Cs4ZrO4 (P21/c): calculated and measured properties

### Volume
| source | value | notes |
|---|---|---|
| r²SCAN+rVV10 | 25.59 Å³/atom | calculated |
| lab | 26.10 Å³/atom | diffraction |